Computed values

In experiments on SiC (15-layer polytype, R3m), the size of the birefringence is 0.0474 (doped, at 584 nm, interference fringes in a prism). In experiments on unstrained SiC (15R, R3m), the electronic permittivity is 6.52 (in the basal plane, 300 K) and the refractive index is 2.65 (in the basal plane). When 15R-SiC (space group R3m) (+2.4% biaxial strain in the (0001) plane, other dimensions held) is calculated with DFT-PBEsol, the min. optical phonon freq. at Γ (imag. as negative) is 161.3 1/cm, the average ε∞ is 7.335, the static refractive index n(0) averaged over directions is 2.708 and the birefringence Δn (ne − no) is 0.015.

We ran DFT (LDA) on Zn2SSe (space group R3m) and found that its min. optical phonon freq. at Γ (imag. as negative) is 56.53 1/cm.